| Formula | Space group | observed | Functional | εs |
|---|---|---|---|---|
| monoclinic Ba2HgO2I2 | No. 12 | - | HSEsol | 10 |
| Sr3SiO5 | I4/mcm | - | r2SCAN0 | 17 |
| rhombohedral MgHfO3 | No. 148 | - | HSE | 14 |
| monoclinic ZrV3O9 | No. 15 | - | r2SCAN+U, with HSE06's ε∞ | 15 |
| monoclinic La3YSc4O12 | No. 6 | - | r²SCAN | 29 |
| monoclinic Co2Te3O8 | No. 15 | - | r2SCAN+U, with PBEsol+U's ε∞ | 16 |
| rhombohedral InSe | No. 160 | static permittivity 10.3 (layered, in the basal plane, reflectivity) | HSE06+D3 | 10 |
| cubic Rb2Te | - | - | HSEsol | 6 |
| Sr2Sb2O7 weberite | - | - | HSE | 14 |
| spinel ZnIn2O4 | Fd-3m | - | r2SCAN0 | 10 |
| rhombohedral YScN2 | No. 166 | - | r2SCANh | 56 |
| c-BN | - | static permittivity 7.1 (300 K, infrared reflectivity) | r²SCAN | 7 |